First-principles data

| Formula | Symmetry | Functional | Volume per atom [Å³/atom] | observed |
|---|---|---|---|---|
| Na(O2)4 | R-3m | r2SCAN | 15.0 | - |
| B2 HoRh | - | r2SCAN | 19.3 | volume 19.26 Å³/atom (diffraction) |
| CuNbO3Cl | P-1, No. 2 | r2SCAN | 14.4 | - |
| Ba3CoC4 | C2/m, No. 12 | r2SCAN | 21.2 | - |
| BaAg2Au9 | R-3m, No. 166 | r2SCAN | 20.5 | - |
| RaSr3Ti4O12 | P4/mmm | r2SCAN | 12.3 | - |
| NiSeO4 | C2/c, No. 15 | r²SCAN+U | 13.9 | NiSeO4 (Cmcm): volume 11.58 Å³/atom (diffraction) |
| Na3Ti2VO6 | P-1, No. 2 | r²SCAN+U | 10.8 | - |
| DyIr2B2 | Fddd, No. 70 | r2SCAN | 14.5 | - |
| NiInO3 | R3c, No. 161 | r²SCAN+U | 10.6 | - |
| LaAgIn | Imm2, No. 44 | r2SCAN | 26.4 | - |
| CaCeY2N4 | P2/m, No. 10 | r2SCAN | 15.1 | - |